Computed values

crystal	symmetry	system	observed	functional	remark	result
Sc3In2GaN6	P3m1	+3.38% shear strain between [1-100] and [0001]	-	GGA-PBEsol	doubtful	static permittivity 13.3
CaOCl	C2/m	-	-	DFT-LDA	-	volume 17.9 Å³/atom
La6AsP3Se2	C2	+2.4% biaxial strain in the (100) plane, other dimensions held	-	HSE06 hybrid DFT	-	calculated band gap 0.00 eV
BaPdSnSi2	I4mm	+1.5% shear strain between [001] and [110]	-	WC	-	calculated band gap 0.00 eV
InAl3P2Sb2	Cm	-	-	r2SCAN meta-GGA	-	calculated smallest direct gap 1.068 eV
Be2PbS3	P-3m1	-	-	PET-OMat-S (machine-learned potential)	-	energy of formation -0.39 eV/atom
SrAlF6	Fm-3m	-	-	OFR2	-	density of states within about 0.2 eV of the Fermi level 1.639 states/eV per atom
RhPt5	C2/m	+3.6% uniaxial strain along [100]	-	HSEsol	-	calculated band gap 0.00 eV
NaSnAs	R3m	-	-	r2SCAN meta-GGA	-	mean electron mass 0.29 m_e
CaNiZnSi2	I-4m2	-	-	r2SCAN meta-GGA	-	calculated band gap 0.00 eV
Mg2Pb5S4Se3	R3m	-	-	GGA-PBEsol	-	energy of formation -0.75 eV/atom
Si7C	Pmm2	-	-	GGA-PBEsol	-	lowest optical phonon at the zone centre (negative if imaginary) 122.0 cm⁻¹
L10 AuCu	P4/mmm	-1% uniaxial strain along [110]	unstrained AuCu (P4/mmm): volume = 14.39 Å³/atom (diffraction)	r2SCAN meta-GGA	-	volume 14.5 Å³/atom
pyrite-type GeN2	Pa-3	at 20 GPa	-	HSE06 hybrid DFT	-	calculated smallest direct gap 5.257 eV
NbCoSi	F-43m	+3% uniaxial strain along [111]	-	DFT-LDA	-	calculated smallest direct gap 0.972 eV
HgN2	C2/m	-	-	DFT-LDA	-	mean electron mass 0.14 m_e
ScTa2Fe3	P4/mmm	-	-	GGA-PBEsol	-	density of states within about 0.4 eV of the Fermi level 0.735 states/eV per atom; spin polarisation near the Fermi level 41.28 %; highest zone-centre vibration of the computed cell 293.8 cm⁻¹; largest spin moment on one atom 0.829 μB
Rh2Co3	I4/mmm	-	-	r2SCAN meta-GGA	-	density of states within about 0.4 eV of the Fermi level 1.096 states/eV per atom; spin polarisation near the Fermi level -38.75 %; largest spin moment on one atom 2.006 μB
Pb4CGe3	P-4m2	-1.5% biaxial strain in the (001) plane	-	r2SCAN meta-GGA	-	strain normal to the (001) plane 1.694 %
Nb6Cr	C2/m	-	-	MACE-MPA-0 (machine-learned potential)	-	energy of formation 0.04 eV/atom
Ga6PAs2Sb3	P3m1	-	-	HSE06 hybrid DFT	doubtful: it includes the strain energy of another functional's geometry	energy of formation -0.31 eV/atom
BaB2GeO6	R-3	+0.75% uniaxial strain along [0001]	-	HSE06+BSE	-	binding energy of the lowest direct exciton 1.065 eV; energy of the lowest bright exciton 5.724 eV; refractive index at 589 nm with excitons 1.855
Sr2Lu2Cu2Se3S3	Cm	-1.5% uniaxial strain along [010]	-	GGA-PBEsol	-	lowest optical phonon at the zone centre (negative if imaginary) 49.40 cm⁻¹
MgGe2O5	Cmcm	-	-	rigid-ion Morse (force field)	-	lowest optical phonon at the zone centre (negative if imaginary) 104.4 cm⁻¹
Ti2IrCu5	C222	-	-	r2SCAN meta-GGA	-	energy of formation -0.24 eV/atom
beta-aluminum titanate	-	+1.5% biaxial strain in the (100) plane, other dimensions held	-	TASK	-	calculated band gap 3.85 eV
BaSrMg4Cu4	Cmmm	-	-	PET-OMat-S (machine-learned potential)	-	volume 23.1 Å³/atom
BaSiF6	R-3	-	-	HSE06 hybrid DFT	-	calculated smallest direct gap 10.18 eV; hole mass (harmonic mean over directions) 3.032 m_e
BaHfAs2O8	P-3	-	-	HSE06 hybrid DFT	-	calculated band gap 6.10 eV
Y4BiAsO4	Cmmm	-	-	HSE12s	-	calculated band gap 0.00 eV
Pd2PtAl	P4/mmm	-	-	HSE06 hybrid DFT	-	volume 14.4 Å³/atom
W10AgAu	C2/m	on the lattice of Ta10AgAu	-	DFT-LDA	-	density of states within about 0.4 eV of the Fermi level 0.716 states/eV per atom